Computed values

When Ba3ScBi2O9 in P-3m1 is calculated with MACE-MPA-0 (machine-learned potential), the elastic stiffness constant C44 is 77.43 GPa, the Poisson's ratio νH in the Hill approximation is 0.241, the longitudinal wave velocity of the polycrystalline aggregate is 5.428 km s⁻¹, the isotropic aggregate VS is 3.171 km s⁻¹ and the Debye temperature from elastic constants is 416.5 K.

When RbSrSb in P6_3/mmc (lattice parameters set to KSrSb values) is calculated with MACE-MPA-0 (machine-learned potential), the elastic stiffness constant C44 is 21.56 GPa, the Poisson's ratio νH in the Hill approximation is 0.254, the longitudinal wave velocity of the polycrystalline aggregate is 3.386 km s⁻¹, the isotropic aggregate VS is 1.944 km s⁻¹ and the Debye temperature from elastic constants is 196.4 K.

When KAgTlAlS4 in I-4 is calculated with PET-OMat-S (machine-learned potential), the elastic stiffness constant C44 is 12.07 GPa, the Poisson's ratio νH in the Hill approximation is 0.399, the longitudinal wave velocity of the polycrystalline aggregate is 3.571 km s⁻¹, the isotropic aggregate VS is 1.464 km s⁻¹ and the Debye temperature from elastic constants is 164.5 K.

When Zr5Ni4Al in P4/m is calculated with EAM (force field), the elastic stiffness constant C44 is 77.88 GPa, the Poisson's ratio νH in the Hill approximation is 0.370, the longitudinal wave velocity of the polycrystalline aggregate is 4.799 km s⁻¹, the isotropic aggregate VS is 2.183 km s⁻¹ and the Debye temperature from elastic constants is 285.4 K.

We ran MACE-MPA-0 (machine-learned potential) on CrTi2HfN4 in R3m and found that its elastic stiffness constant C44 is 146.6 GPa, its Poisson's ratio νH in the Hill approximation is 0.279, its longitudinal wave velocity of the polycrystalline aggregate is 7.221 km s⁻¹, its isotropic aggregate VS is 3.996 km s⁻¹ and its Debye temperature from elastic constants is 618.0 K.

We ran PET-OMat-S (machine-learned potential) on Cs2WF5 in P4/mmm and found that its elastic stiffness constant C44 is 5.66 GPa, its largest normal-mode wavenumber at the simulation cell's Brillouin-zone center is 569.9 1/cm, its Poisson's ratio νH in the Hill approximation is 0.288, its longitudinal wave velocity of the polycrystalline aggregate is 2.667 km s⁻¹, its isotropic aggregate VS is 1.454 km s⁻¹ and its Debye temperature from elastic constants is 165.2 K.

We ran hybrid DFT (HSE06) on SrBiFeTiO6 in R3 (remark: not the ground state) and found that its elastic stiffness constant C44 is 45.67 GPa, its largest local magnetic moment (spin contribution) is 4.142 μ_B, its Poisson's ratio νH in the Hill approximation is 0.281, its longitudinal wave velocity of the polycrystalline aggregate is 5.408 km s⁻¹, its isotropic aggregate VS is 2.987 km s⁻¹ and its Debye temperature from elastic constants is 428.7 K.

When NbRu2Zn in Fm-3m (lattice parameters set to WRu2Zn values) is calculated with hybrid DFT (HSE06), the elastic stiffness constant C44 is 130.1 GPa, the Poisson's ratio νH in the Hill approximation is 0.328, the longitudinal wave velocity of the polycrystalline aggregate is 6.288 km s⁻¹, the isotropic aggregate VS is 3.185 km s⁻¹ and the Debye temperature from elastic constants is 441.9 K.

When Rh2AgGe in Fm-3m is calculated with PBEsol+SOC, the elastic stiffness constant C44 is 20.50 GPa, the Poisson's ratio νH in the Hill approximation is 0.439, the longitudinal wave velocity of the polycrystalline aggregate is 4.667 km s⁻¹, the isotropic aggregate VS is 1.541 km s⁻¹ and the Debye temperature from elastic constants is 215.2 K.

When La5As4Sb in I4/mmm is calculated with PET-OMat-S (machine-learned potential), the elastic stiffness constant C44 is 22.74 GPa, the Poisson's ratio νH in the Hill approximation is 0.269, the longitudinal wave velocity of the polycrystalline aggregate is 4.203 km s⁻¹, the isotropic aggregate VS is 2.364 km s⁻¹ and the Debye temperature from elastic constants is 249.7 K.

When Ba2CaRuSe6 in I4/m is calculated with MACE-MPA-0 (machine-learned potential), the elastic stiffness constant C44 is 16.60 GPa, the Poisson's ratio νH in the Hill approximation is 0.323, the longitudinal wave velocity of the polycrystalline aggregate is 3.769 km s⁻¹, the isotropic aggregate VS is 1.927 km s⁻¹ and the Debye temperature from elastic constants is 210.7 K.

We ran MACE-MPA-0 (machine-learned potential) on palladium(II) selenide (PdSe) in P6_3/mmc and found that its elastic stiffness constant C44 is 5.94 GPa and its Poisson's ratio νH in the Hill approximation is 0.468.

When K5PtCuO2 in P4/mmm is calculated with MACE-MPA-0 (machine-learned potential), the elastic stiffness constant C44 is 8.11 GPa, the Poisson's ratio νH in the Hill approximation is 0.256, the longitudinal wave velocity of the polycrystalline aggregate is 3.382 km s⁻¹, the isotropic aggregate VS is 1.936 km s⁻¹ and the Debye temperature from elastic constants is 205.4 K.

We ran PET-OMat-S (machine-learned potential) on Nb5MnAu4 in P4/mmm and found that its elastic stiffness constant C44 is 57.35 GPa, its Poisson's ratio νH in the Hill approximation is 0.370, its longitudinal wave velocity of the polycrystalline aggregate is 4.403 km s⁻¹, its isotropic aggregate VS is 2.002 km s⁻¹ and its Debye temperature from elastic constants is 260.5 K.

When Pt3Co5Pd2 in P3m1 is calculated with PET-OMat-S (machine-learned potential), the elastic stiffness constant C44 is 53.68 GPa, the Poisson's ratio νH in the Hill approximation is 0.329, the longitudinal wave velocity of the polycrystalline aggregate is 4.683 km s⁻¹, the isotropic aggregate VS is 2.366 km s⁻¹ and the Debye temperature from elastic constants is 331.8 K.

When Mn4Fe3Ni in I4/mmm is calculated with MACE-MPA-0 (machine-learned potential), the elastic stiffness constant C44 is 141.7 GPa, the Poisson's ratio νH in the Hill approximation is 0.227, the longitudinal wave velocity of the polycrystalline aggregate is 5.375 km s⁻¹, the isotropic aggregate VS is 3.193 km s⁻¹ and the Debye temperature from elastic constants is 465.0 K.

We ran PET-OMat-S (machine-learned potential) on YHf4Ni5 in P4/mmm and found that its elastic stiffness constant C44 is 36.03 GPa, its Poisson's ratio νH in the Hill approximation is 0.367, its longitudinal wave velocity of the polycrystalline aggregate is 4.030 km s⁻¹, its isotropic aggregate VS is 1.848 km s⁻¹ and its Debye temperature from elastic constants is 242.7 K.

We ran SevenNet-l3i5 (machine-learned potential) on Mn3Co4Ge in P4/mmm (remark: doubtful: it relaxed to a cell whose proportions differ from the given one's by over 8%) and found that its elastic stiffness constant C44 is 145.9 GPa, its Poisson's ratio νH in the Hill approximation is 0.313, its longitudinal wave velocity of the polycrystalline aggregate is 5.183 km s⁻¹, its isotropic aggregate VS is 2.703 km s⁻¹ and its Debye temperature from elastic constants is 397.4 K.

We ran SevenNet-l3i5 (machine-learned potential) on Zr2MnPt9 in P4/mmm and found that its elastic stiffness constant C44 is 73.94 GPa, its Poisson's ratio νH in the Hill approximation is 0.360, its longitudinal wave velocity of the polycrystalline aggregate is 4.207 km s⁻¹, its isotropic aggregate VS is 1.970 km s⁻¹ and its Debye temperature from elastic constants is 260.2 K.

When CsScS2 in P6_3/mmc is calculated with MACE-MPA-0 (machine-learned potential), the elastic stiffness constant C44 is 26.48 GPa, the Poisson's ratio νH in the Hill approximation is 0.247, the longitudinal wave velocity of the polycrystalline aggregate is 4.700 km s⁻¹, the isotropic aggregate VS is 2.724 km s⁻¹ and the Debye temperature from elastic constants is 302.8 K.

We ran EAM (force field) on Zr2Mo3Ni in R-3m (remark: doubtful: it relaxed to a cell whose proportions differ from the given one's by over 8%) and found that its elastic stiffness constant C44 is 76.10 GPa, its Poisson's ratio νH in the Hill approximation is 0.328, its longitudinal wave velocity of the polycrystalline aggregate is 5.840 km s⁻¹, its isotropic aggregate VS is 2.958 km s⁻¹ and its Debye temperature from elastic constants is 382.0 K.

When GePtO4 in I41md is calculated with MACE-MPA-0 (machine-learned potential), the elastic stiffness constant C44 is 90.58 GPa, the Poisson's ratio νH in the Hill approximation is 0.334, the longitudinal wave velocity of the polycrystalline aggregate is 5.574 km s⁻¹, the isotropic aggregate VS is 2.786 km s⁻¹ and the Debye temperature from elastic constants is 423.4 K.

We ran PET-OMat-S (machine-learned potential) on CoPd3Ge2Si2 in P4mm and found that its elastic stiffness constant C44 is 73.42 GPa and its Poisson's ratio νH in the Hill approximation is 0.357.

When Zr2NbSb in P4/mmm is calculated with PET-OMat-S (machine-learned potential), the elastic stiffness constant C44 is 42.58 GPa, the Poisson's ratio νH in the Hill approximation is 0.318, the longitudinal wave velocity of the polycrystalline aggregate is 4.795 km s⁻¹, the isotropic aggregate VS is 2.475 km s⁻¹ and the Debye temperature from elastic constants is 297.8 K.

When wurtzite mercuric telluride is calculated with PET-OMat-S+D3(BJ) (machine-learned potential), the elastic stiffness constant C44 is 11.02 GPa, the Poisson's ratio νH in the Hill approximation is 0.357, the longitudinal wave velocity of the polycrystalline aggregate is 2.741 km s⁻¹, the isotropic aggregate VS is 1.294 km s⁻¹ and the Debye temperature from elastic constants is 132.3 K. Measurements on HgTe (F-43m) find a Poisson's ratio of 0.344 (isotropic average of measured elastic constants), a longitudinal speed of sound of 2.76 km/s (298 K) and a Debye temperature of 147 K.

We ran MACE-MPA-0 (machine-learned potential) on ZrAu8 in I4/mmm and found that its elastic stiffness constant C44 is 31.93 GPa, its Poisson's ratio νH in the Hill approximation is 0.419, its longitudinal wave velocity of the polycrystalline aggregate is 3.090 km s⁻¹, its isotropic aggregate VS is 1.156 km s⁻¹ and its Debye temperature from elastic constants is 147.9 K.

We ran vdW-DF on body-centered cubic rubidium and found that its elastic stiffness constant C44 is 3.59 GPa and its Poisson's ratio νH in the Hill approximation is 0.371. In the lab, it shows a C44 of 1.7 GPa (bcc, 298 K) and a Poisson's ratio of 0.292 (bcc).

We ran PET-MAD-S 1.6 (machine-learned potential) on TaPt6Ge in P4/mmm and found that its elastic stiffness constant C44 is 59.73 GPa, its Poisson's ratio νH in the Hill approximation is 0.340, its longitudinal wave velocity of the polycrystalline aggregate is 3.802 km s⁻¹, its isotropic aggregate VS is 1.873 km s⁻¹ and its Debye temperature from elastic constants is 251.0 K.

We ran PET-OMat-S (machine-learned potential) on NbNi2Rh3Al2 in P3m1 and found that its elastic stiffness constant C44 is 44.46 GPa, its Poisson's ratio νH in the Hill approximation is 0.368, its longitudinal wave velocity of the polycrystalline aggregate is 5.483 km s⁻¹, its isotropic aggregate VS is 2.503 km s⁻¹ and its Debye temperature from elastic constants is 346.7 K.

When Zr4AgIn3 in P4/mmm is calculated with SevenNet-0 (machine-learned potential), the elastic stiffness constant C44 is 44.75 GPa, the Poisson's ratio νH in the Hill approximation is 0.395, the longitudinal wave velocity of the polycrystalline aggregate is 4.155 km s⁻¹, the isotropic aggregate VS is 1.728 km s⁻¹ and the Debye temperature from elastic constants is 207.9 K.

We ran DFT (PBEsol) on Hg2PbSiP4 in I-4 and found that its elastic stiffness constant C44 is 41.77 GPa, its Poisson's ratio νH in the Hill approximation is 0.303, its longitudinal wave velocity of the polycrystalline aggregate is 4.048 km s⁻¹, its isotropic aggregate VS is 2.150 km s⁻¹ and its Debye temperature from elastic constants is 249.3 K.

We ran PET-MAD-S 1.6 (machine-learned potential) on Cd4Mg3S6Se in R3m and found that its elastic stiffness constant C44 is 14.55 GPa, its Poisson's ratio νH in the Hill approximation is 0.366, its longitudinal wave velocity of the polycrystalline aggregate is 4.579 km s⁻¹, its isotropic aggregate VS is 2.102 km s⁻¹ and its Debye temperature from elastic constants is 242.1 K.